Simulation summary

PbCdTe2 (space group #156) | MS2 | calculated minimum direct energy gap 0.921 eV
ordered MoS0.75Te1.25 (space group #6) | PBE+D3(BJ) | heat of formation -0.53 eV atom⁻¹
NbTaSe5 (space group #38) | PBE | average DOS within approximately ±0.2 eV of the Fermi level 0.585 states/eV per atom
InB7N8 (space group #35) | rev-vdW-DF2 | heat of formation -0.82 eV atom⁻¹
NbHfO4 (space group #166) | PBEsol | heat of formation -3.04 eV atom⁻¹
HfSiC2 (space group P63mc) | SevenNet-0 (machine-learned potential) | volume 12.8 Å³ per atom
YNbCoAu (space group Amm2), at 6 GPa | LDA (VWN) (remark: doubtful: the average over energy may be far from the value at the Fermi level itself, and can even change the other way) | average DOS within approximately ±0.2 eV of the Fermi level 0.537 states/eV per atom
PtZrS2Se2, isolated sheet | optB88-vdW (remark: doubtful) | ionization potential (IP) 5.72 eV
TaV3O8 (space group Cmmm), -1.6% biaxial strain in the (100) plane | PBE | magnetization M 0.33 Bohr magnetons per atom
wurtzite HgTe (space group #186), in the CdTe lattice | PBEsol | mean NN distance 2.810 angstrom | average of the 4 shortest interatomic distances from the Hg site 2.812 angstrom
MoW3S2Te6 (space group #6) | r2SCAN+D3(BJ) | average DOS within approximately ±0.4 eV of the Fermi level 0.248 states/eV per atom
B2 ZnAg, -1.5% (001) biaxial strain | r2SCAN | volume 15.5 Å³ per atom [lab value: unstrained ZnAg (Pm-3m): volume 15.72 Å³/atom (diffraction)]
Al2O3 (space group #160), +2.4% strain along [0001], no Poisson relaxation | PBE+D4 | harmonic average of the effective mass of holes over crystal directions 0.769 m₀ | E(ε) − E(0) 6.212 meV atom⁻¹ | σ_uniaxial (tensile > 0) 8.868 GPa
SnTiS4, isolated sheet, in the ZrSnS4 lattice | PBE | ionization potential (IP) 6.60 eV
MnTe (space group #63), uniaxial strain ε = +2.4% along [010] | rev-vdW-DF2 | calculated band gap Eg 0.00 eV [lab value: unstrained MnTe (hexagonal, P63/mmc): optical gap 1.35 eV (80 K, optical absorption)]
B4 MgSe | PBE | calculated minimum direct energy gap 2.555 eV [lab value: MgSe (zinc blende, F-43m): band gap 4.05 eV (300 K)]
CoCl2, sheet, +2% uniaxial strain in its plane, at right angles to a shortest lattice vector | PBE (remark: without LO-TO splitting) | highest Γ-point phonon frequency 243 cm⁻¹
ReMoP2Cl2 (space group #187) | PBE+D3(BJ) | calculated band gap Eg 0.00 eV
Hf2TiSiO8 (space group I-4m2), +2.4% uniaxial strain along [110], other dimensions held | optB88-vdW | E(ε) − E(0) 5.645 meV atom⁻¹ | σ_uniaxial (tensile > 0) 6.460 GPa
ordered Ge0.875Si0.125 (space group #12) | HSE06@PBE | calculated minimum direct energy gap 0.749 eV
Zn6CuO7 (space group #160) | rev-vdW-DF2 (remark: doubtful) | average DOS within approximately ±0.4 eV of the Fermi level 0.211 states/eV per atom
Zn6S5Se (space group P3m1), -0.75% biaxial strain in the (0001) plane | PBEsol | lattice constant a 3.791 angstrom | lattice constant c 18.84 angstrom | crystallographic density Dx 4.472 g/cm3 | mean NN distance 2.323 angstrom | shortest S nearest-neighbour distance 2.306 angstrom | longest center-to-vertex distance in the S coordination polyhedron 2.323 angstrom
A15 Ta3Ge | r2SCAN | crystallographic density Dx 14.96 g/cm3 | mean NN distance 2.651 angstrom | lattice constant a 5.151 angstrom | average of the 14 shortest interatomic distances from the Ta site 2.993 angstrom [lab value: Ta3Ge (Fe3P type, I-4): density 14.83 g/cm³ (X-ray density, X-ray powder diffraction)]
Li3KGeO4 (space group #2), -1.5% (001) biaxial strain | PBEsol | E(ε) − E(0) 2.500 meV atom⁻¹ | ⟨σ∥⟩ (tension positive) -2.036 GPa
RuBiO3 (space group #161), +1.5% (0001) biaxial strain | MACE-MPA-0 (machine-learned potential) | volume 12.9 Å³ per atom
VSe2, isolated sheet, biaxial strain ε∥ = -1% | PBE | ionization potential (IP) 5.48 eV
AlRuLa2O6 (space group #87), uniaxial strain ε = -2.4% along [001] | PBE | lattice constant a 5.535 angstrom | lattice constant c 7.692 angstrom | crystallographic density Dx 7.072 g/cm3 | mean NN distance 2.020 angstrom | shortest La nearest-neighbour distance 2.476 angstrom | longest center-to-vertex distance in the La coordination polyhedron 2.769 angstrom
VS2, isolated sheet, uniaxial strain εyy = +3%, y in-plane and ⊥ shortest lattice vector | revPBE (remark: without LO-TO splitting) | highest Γ-point phonon frequency 405 cm⁻¹
rock-salt NaBr (space group Fm-3m), +1% uniaxial strain along [001] | SevenNet-0 (machine-learned potential) (remark: without LO-TO splitting) | highest Γ-point phonon frequency 122 cm⁻¹ [lab value: NaBr (Fm-3m): highest zone-centre phonon 135 cm⁻¹ (film, far-infrared transmission)]
NiPdGe2 (space group #31) | r2SCAN | longest center-to-vertex distance in the Pd coordination polyhedron 2.914 angstrom
SiO2 (space group #1), -1% (001) biaxial strain | PBEsol | volume 17.2 Å³ per atom [lab value: unstrained SiO2 (P1): volume 14.74 Å³/atom (diffraction)]
SnW3S4Te4 (space group #156) | PBE+D3(BJ) | heat of formation -0.36 eV atom⁻¹